{"formula": "CaHf₂F₁₁", "sg": "Ibam", "xc": "DFT-r2SCAN", "remark": "has imaginary modes; without LO-TO splitting", "highest-frequency Γ mode without LO–TO splitting [cm^-1]": 623}
{"formula": "TiOCl", "sg": "Pmmn", "xc": "r2SCAN+U+rVV10", "remark": "without LO-TO splitting", "highest-frequency Γ mode without LO–TO splitting [cm^-1]": 598}
{"formula": "Na₂Pt(OH)₆", "sg": "P3̄", "xc": "r2SCAN+rVV10", "remark": "without LO-TO splitting", "highest-frequency Γ mode without LO–TO splitting [cm^-1]": 3539}
{"formula": "Li4SrCaSi2O8", "sg": "Pbcm", "xc": "DFT-r2SCAN", "remark": "without LO-TO splitting", "highest-frequency Γ mode without LO–TO splitting [cm^-1]": 976}
{"formula": "MnSO₃", "sg": "R3̄", "xc": "r2SCAN+U", "remark": "without LO-TO splitting", "highest-frequency Γ mode without LO–TO splitting [cm^-1]": 979}
{"formula": "MgGeN₂", "sg": "I4̄2d", "xc": "DFT-r2SCAN", "remark": "without LO-TO splitting", "highest-frequency Γ mode without LO–TO splitting [cm^-1]": 756}
{"formula": "Cu₃TaTeSe₂S", "sg": "Cm", "xc": "DFT-r2SCAN", "remark": "without LO-TO splitting", "highest-frequency Γ mode without LO–TO splitting [cm^-1]": 403}
{"formula": "LaIn(PO₄)₂", "sg": "P3̄", "xc": "DFT-r2SCAN", "remark": "has imaginary modes; without LO-TO splitting", "highest-frequency Γ mode without LO–TO splitting [cm^-1]": 1114}
{"formula": "Tl2AlF5", "sg": "Cmcm", "xc": "DFT-r2SCAN", "remark": "without LO-TO splitting", "highest-frequency Γ mode without LO–TO splitting [cm^-1]": 610}
{"formula": "Heusler Co₂MnGe", "xc": "DFT-r2SCAN", "remark": "without LO-TO splitting", "highest-frequency Γ mode without LO–TO splitting [cm^-1]": 282}
{"formula": "CsPrMo₂O₈", "sg": "Pccm", "xc": "DFT-r2SCAN", "remark": "without LO-TO splitting", "highest-frequency Γ mode without LO–TO splitting [cm^-1]": 970}
{"formula": "CaCuO2", "sg": "P4/mmm", "xc": "PBEsol+U", "remark": "without LO-TO splitting", "highest-frequency Γ mode without LO–TO splitting [cm^-1]": 601, "observed": "CaCuO2 (infinite-layer, P4/mmm): highest zone-centre phonon = 573 cm⁻¹ (film, 300 K, infrared reflectivity)"}
{"formula": "C-type Nd₂O₃", "xc": "DFT-r2SCAN", "remark": "without LO-TO splitting", "highest-frequency Γ mode without LO–TO splitting [cm^-1]": 548, "observed": "highest zone-centre phonon = 539 cm⁻¹ (powder, Raman)"}
{"formula": "NaNiH₃", "sg": "Pm3̄m", "xc": "DFT-r2SCAN", "remark": "without LO-TO splitting", "highest-frequency Γ mode without LO–TO splitting [cm^-1]": 1405}
{"formula": "BaCrAsO₆", "sg": "P312", "xc": "r2SCAN+U", "remark": "without LO-TO splitting", "highest-frequency Γ mode without LO–TO splitting [cm^-1]": 725}
{"formula": "MgCrSi₄O₁₀", "sg": "P4/ncc", "xc": "r2SCAN+U", "remark": "has imaginary modes; without LO-TO splitting", "highest-frequency Γ mode without LO–TO splitting [cm^-1]": 1292}
{"formula": "CuAuSe2S2", "sg": "P21/m", "xc": "DFT-r2SCAN", "remark": "without LO-TO splitting", "highest-frequency Γ mode without LO–TO splitting [cm^-1]": 339}
{"formula": "MgNi₂O₄", "sg": "I4₁/a", "xc": "PBEsol+U", "remark": "without LO-TO splitting", "highest-frequency Γ mode without LO–TO splitting [cm^-1]": 651}
{"formula": "BiCoSnO₅", "sg": "C2/c", "xc": "r2SCAN+U", "remark": "has imaginary modes; without LO-TO splitting", "highest-frequency Γ mode without LO–TO splitting [cm^-1]": 751}
{"formula": "SrYScTe₄", "sg": "P2/m", "xc": "r2SCAN+rVV10", "remark": "without LO-TO splitting", "highest-frequency Γ mode without LO–TO splitting [cm^-1]": 226}
{"formula": "Cu2MgSiSe4", "sg": "I-42m", "xc": "DFT-r2SCAN", "remark": "without LO-TO splitting", "highest-frequency Γ mode without LO–TO splitting [cm^-1]": 408}
{"formula": "Ba₃AgPdO₆", "sg": "R3̄c", "xc": "DFT-r2SCAN", "remark": "has imaginary modes; without LO-TO splitting", "highest-frequency Γ mode without LO–TO splitting [cm^-1]": 536}
{"formula": "Cu₂WO₅", "sg": "C2/m", "xc": "DFT-r2SCAN", "remark": "without LO-TO splitting", "highest-frequency Γ mode without LO–TO splitting [cm^-1]": 968}
{"formula": "Cu6TaNbS8", "sg": "P-4m2", "xc": "DFT-r2SCAN", "remark": "without LO-TO splitting", "highest-frequency Γ mode without LO–TO splitting [cm^-1]": 435}